Simulation summary

compound & space group & case & theory & remark & volume [Å3/atom] & experiment \\
\hline
CrHfN2 & Pmm2 & - & PET-OMat-S (machine-learned potential) & - & 10.0 & - \\
CuPt7 & Fm-3m & - & DFT (PBEsol) & - & 14.6 & volume 14.77 Å³/atom (diffraction) \\
Fe3Mo5Zr4 & C2/m & - & DFT (PBE) & - & 16.9 & - \\
trigonal Se & P3221 & - & DFT (r2SCAN) & doubtful: it relaxed to a cell whose proportions differ from the given one's by over 8% & 29.0 & volume 27.26 Å³/atom (diffraction) \\
CdS2Zn & P3m1 & - & PET-OMAD-S (machine-learned potential) & - & 21.9 & - \\
SeTeZn2 & P3m1 & -1.2% uniaxial strain along [0001] & DFT (PBE) & - & 26.4 & - \\
SeSn3Te2 & P-3m1 & -0.75% biaxial strain in the (0001) plane & DFT (PBE) & - & 31.2 & - \\
BiCo5Ho8Nd4 & Immm & - & DFT (PBE) & - & 25.3 & - \\
Mo3S3Se5W & P3m1 & +2.4% biaxial strain in the (0001) plane & PET-OMAD-S+D3(BJ) (machine-learned potential) & - & 18.4 & - \\
AlCHfNb & P-3m1 & - & DFT (r2SCAN) & - & 15.5 & - \\
NbWMo2S8 & P3m1 & - & GFN1-xTB (tight binding) & - & 17.2 & - \\
AlB2As3 & P-3m1 & at 1 GPa & DFT (LDA) & - & 15.5 & - \\